{"formula": "trigonal AuInSn2", "sg": "P-3m1", "xc": "DFT (PBEsol)", "DOS near EF (about ±0.2 eV) [states/eV per atom]": 0.352, "average vF [10⁵ m/s]": 9.372}
{"formula": "rhombohedral Li4AuCuSb2", "sg": "R3m", "case": "+1% biaxial strain in the (0001) plane", "xc": "DFT (PBEsol)", "lattice parameter a [Å]": 4.558, "unit-cell parameter c [Å]": 22.02, "D_calc [g cm⁻³]": 6.688, "mean nearest-neighbor separation [Å]": 2.724, "minimum first-shell distance around Li [Å]": 2.697, "longest Li bond length in the first coordination shell [Å]": 3.268}
{"formula": "trigonal ordered MoS1.5Se0.5", "sg": "P3m1", "case": "-1.5% biaxial strain in the (0001) plane", "xc": "PBE+D3(BJ)", "electron effective mass [mₑ]": 0.51}
{"formula": "tetragonal CdHgSTe", "sg": "P4/mmm", "case": "on the lattice of GeHgSTe", "xc": "DFT (PBEsol)", "DOS near EF (about ±0.2 eV) [states/eV per atom]": 0.258}
{"formula": "orthorhombic CoGe2", "sg": "Cmce", "xc": "DFT (PBE)", "DOS near EF (about ±0.4 eV) [states/eV per atom]": 0.405}
{"formula": "PbZrO3", "sg": "Amm2", "case": "+3% biaxial strain in the (100) plane", "xc": "RPBE", "calculated min. direct gap [eV]": 3.128}
{"formula": "trigonal In3NSb2", "sg": "P3m1", "xc": "r2SCAN meta-GGA", "cell volume per atom [Å^3/atom]": 28.1}
{"formula": "rhombohedral HgGeSb2", "sg": "R3m", "xc": "MACE-MPA-0 (machine-learned potential)", "Voigt–Reuss–Hill shear modulus [GPa]": 9.75, "E_Hill [GPa]": 27.12, "c11 [GPa]": 59.86, "c12 [GPa]": 38.64, "c13 [GPa]": 30.92, "c33 [GPa]": 53.91}
{"formula": "rhombohedral Li2TaNbS6", "sg": "R3", "case": "+2% biaxial strain in the (0001) plane, other dimensions held", "xc": "DFT (PBE)", "mean nearest-neighbor separation [Å]": 2.383, "minimum first-shell distance around Ta [Å]": 2.330, "longest Ta bond length in the first coordination shell [Å]": 2.638}
{"formula": "tetragonal RuAl2", "sg": "I4/mmm", "case": "at 12 GPa", "xc": "r2SCAN meta-GGA", "remark": "without LO-TO splitting", "maximum zone-center phonon frequency (no LO-TO splitting) [cm^-1]": 486}
{"formula": "hexagonal MoSSe", "sg": "P-6m2", "case": "+1.5% biaxial strain in the (0001) plane, other dimensions held", "xc": "B3LYP", "calculated bandgap energy [eV]": 1.27, "measured": "MoSSe (P3m1): optical gap = 1.68 eV (film, 1 layer, photoluminescence)"}
{"formula": "monoclinic PdNi7Si8", "sg": "Cm", "xc": "GFN1-xTB (tight binding)", "remark": "doubtful: it relaxed to a cell whose proportions differ from the given one's by over 8%; without LO-TO splitting", "maximum zone-center phonon frequency (no LO-TO splitting) [cm^-1]": 313}